Q: What does r2SCAN meta-GGA give for the antifluorite Rh2P(111) surface?
A: The work function Φ is 4.69 eV.

Q: What does rev-vdW-DF2 give for Cr1 Ge1 Te3 in R-3, no. 148?
A: The crystallographic density Dx is 6.03 g/cm³ and the energy above the lowest-energy combination of other phases is 19 meV/atom.
Experiment gives it a density of 6.091 g/cm³ (trigonal, 293 K, calculated from X-ray cell).

Q: What does r2SCAN meta-GGA give for a neutral vacant oxygen site in Gd2 O4 Sr1 in Pnma, no. 62?
A: The change in total supercell magnetisation on introducing a vacancy is 0.00 μ_B.

Task: estimate the PBEsol+U+V result for Fe1 O7 Sb3 in C222_1, no. 20 (element: Fe).
Answer: mean linear-response U 6.60 eV, average metal–ligand intersite Hubbard V from linear response 1.21 eV and d character of the VBM (PBEsol+U+V) 4 %

Q: What does r2SCAN+U give for columbite-type ZnV2O6?
A: The bulk modulus B0 is 162 GPa.
Experiment gives ZnV2O6 (monoclinic ambient phase, C2/m) a bulk modulus of 129 GPa (300 K, high-pressure synchrotron powder XRD).

Q: What does r2SCAN meta-GGA give for the Ag3 Ga2 In1 Se6(105) surface in I-4, no. 82?
A: The γ_surf is 0.38 J/m^2.

Q: What does r2SCAN meta-GGA give for an interstitial silicon atom in Ge1 Mn1 N2 in Pna2_1, no. 33 (remark: with the framework broken)?
A: The interstitial silicon binding energy is -4.68 eV.

Task: estimate the r2SCAN meta-GGA result for the (11-26) surface of LaMg2Ni9 in R-3m.
Answer: γ_surf 1.74 J/m^2

Q: What does r2SCAN+rVV10 give for Ca1 Mg3 O12 Si4 in C2, no. 5?
A: The volume per atom is 10.7 A^3/atom.

Q: What does r2SCANh give for Ag1 Ba1 Sc1 Te3 in Cmcm, no. 63?
A: The formation energy from the elements is -1.40 eV per atom.

Task: estimate the r2SCAN+rVV10 result for the (10-17) surface of AgSnTe2 in R-3m.
Answer: γ_surf 0.51 J/m^2

Task: estimate the r2SCAN+rVV10 result for As1 Bi1 in R3m, no. 160.
Answer: bulk modulus B0 46 GPa